{"compound": "rhombohedral Li₂AgGe", "space_group": "No. 166", "system": "at a pressure of 6 GPa", "method": "PBE", "volume per atom [Å³ per atom]": 14.2, "measured": "Li2AgGe (R-3m) at ambient pressure: volume 15.20 Å³/atom (150 K, diffraction)"}